- SiO2 in P-1, No. 2: r2SCAN meta-GGA formation energy -3.0 eV per atom [experiment: SiO2 (α): formation enthalpy -910.86 kJ/mol (298 K)]
- antifluorite Li2S in Fm-3m: r2SCAN meta-GGA formation energy -1.5 eV per atom [experiment: formation enthalpy -441.4 kJ/mol (298 K)]
- MgBe2(PO4)2 in C2/c: PBE0 formation energy -2.7 eV per atom
- ZrMo3N3 in P4mm, No. 99: r2SCAN meta-GGA formation energy -0.7 eV per atom
- Rb2SnO2 in P2_12_12_1, No. 19: r2SCAN meta-GGA formation energy -1.5 eV per atom
- LiAg3Mg4Zn4Al4O16 in C2/m: r2SCAN meta-GGA formation energy -2.2 eV per atom
- Ta19Nb4PbBi in P4mm, No. 99, without spin polarization: r2SCAN meta-GGA formation energy 0.0 eV per atom
- Mg2ZnWN4 in Pmn21: r2SCAN+rVV10 formation energy -0.9 eV per atom
- PbGd8O13 in R-3m, No. 166: r2SCAN meta-GGA formation energy -3.4 eV per atom
- ZrTi35N42 in P1, No. 1: r2SCAN meta-GGA formation energy -1.8 eV per atom
- CsCu6P2 in P4/mmm, No. 123: r2SCAN meta-GGA formation energy -0.2 eV per atom
- NdSe2 in P21/c: r2SCAN+rVV10 formation energy -1.9 eV per atom
- Rb2LiAlAs2 in Ibam, No. 72: r2SCAN+rVV10 formation energy -0.8 eV per atom
- MoB in Pnma: r2SCAN meta-GGA formation energy -0.5 eV per atom [experiment: MoB (phase not stated): formation enthalpy -88 kJ/mol]
- SrAcAlTiO6 in P4/nmm, No. 129: HSE06 hybrid DFT formation energy -3.4 eV per atom
- KAu3Ga4 in P4/mmm, No. 123: r2SCAN meta-GGA formation energy -0.3 eV per atom
- Ti2B in Fm-3m, No. 225: r2SCAN meta-GGA formation energy -0.3 eV per atom
- Ba7Cu2Bi in P3m1, No. 156: r2SCAN+rVV10 formation energy -0.2 eV per atom
- NbRuSi2 in Pbam, No. 55: r2SCAN meta-GGA formation energy -0.7 eV per atom
- Sr5W3O14 in Aea2, No. 41: r2SCAN meta-GGA formation energy -2.9 eV per atom
- Bi5GaSi6O21 in P1, No. 1: B3LYP formation energy -2.2 eV per atom
- BaAgAsS3 in P2_13, No. 198: r2SCAN meta-GGA formation energy -1.0 eV per atom
- Ru2GaAlGe in I41/amd: r2SCAN meta-GGA formation energy -0.5 eV per atom
- CaHf4CN4 in R-3m, No. 166: DFT (PBEsol) formation energy -1.7 eV per atom
- ordered KTa0.5Nb0.5O3 in P4mm, No. 99: HSE06 hybrid DFT formation energy -2.7 eV per atom
- Ta4PbC2PS2 in P-6m2, No. 187: r2SCAN meta-GGA formation energy -0.9 eV per atom
- La7Ti8Sb8AsO48 in P3, No. 143: HSE06 hybrid DFT formation energy -2.6 eV per atom
- CsHf24Sb20Te8 in P-6m2, No. 187: r2SCAN+rVV10 formation energy -0.7 eV per atom
- fergusonite LuNbO4 in C2/c, No. 15: r2SCAN meta-GGA formation energy -3.4 eV per atom
- Pd2Cu8AgAu13 in Cmmm, No. 65: r2SCAN meta-GGA formation energy -0.1 eV per atom
- Bi2O(SeO3)(SeO4) in C2/c, No. 15: HSE06+D3 formation energy -0.9 eV per atom
- Zr4TiZnSb2 in I4/mcm, No. 140: r2SCAN meta-GGA formation energy -0.7 eV per atom